DFT results

At the DFT (r2SCAN) level, Cs<sub>2</sub>Rb<sub>2</sub>Co<sub>2</sub>O<sub>5</sub> (space group C2/c, No. 15) shows a largest atomic spin magnetic moment of 2.810 μ_B. At the DFT-PBEsol level, bixbyite Mn<sub>2</sub>O<sub>3</sub> (space group Ia-3, No. 206) (uniaxial strain ∥ [001]: +1.5%, transverse dimensions constant) shows a largest atomic spin magnetic moment of 3.292 μ_B, an elastic strain energy of 2.031 meV/atom and a uniaxial stress (tension positive) of 4.208 GPa. When unstrained Mn2O3 (Pbca) is measured, the ordered moment is 3.1 μB (for Mn, 2 K, neutron powder diffraction). According to DFT-PBEsol, MnZnO<sub>3</sub> (space group R32, No. 155) (+3% biaxial strain parallel to (0001)) has a largest atomic spin magnetic moment of 2.275 μ_B and a mean in-plane stress (negative in compression) of 9.968 GPa. At the DFT (r2SCAN) level, Na<sub>4</sub>Mn<sub>3</sub>FeO<sub>8</sub> (space group P2/m, No. 10) shows a largest atomic spin magnetic moment of 4.080 μ_B. At the PBE+U level, GdLaSiP<sub>9</sub> (space group P2<sub>1</sub>/m, No. 11) shows a largest atomic spin magnetic moment of 6.920 μ_B. According to PBE+U, NaAg3Cr2O6 (space group Pc) has a largest atomic spin magnetic moment of 2.870 μ_B. According to PBE+U, CsRb2VF7 (space group P4/mbm) has a largest atomic spin magnetic moment of 0.980 μ_B. At the PBE+U level, EuZnSe<sub>2</sub> (space group Pnma, No. 62) shows a largest atomic spin magnetic moment of 6.740 μ_B. At the PBE+U level, CrSeO<sub>5</sub> (space group P4/n, No. 85) shows a largest atomic spin magnetic moment of 2.550 μ_B. According to rev-vdW-DF2, MnHfO<sub>2</sub>Br<sub>2</sub> (space group Cmm2, No. 35) has a largest atomic spin magnetic moment of 4.350 μ_B. According to DFT (r2SCAN), BaVFeO<sub>4</sub> (space group Cm, No. 8) has a largest atomic spin magnetic moment of 3.860 μ_B. At the DFT-PBEsol level, Mn<sub>2</sub>PBr (space group R-3m, No. 166) shows a largest atomic spin magnetic moment of 3.632 μ_B.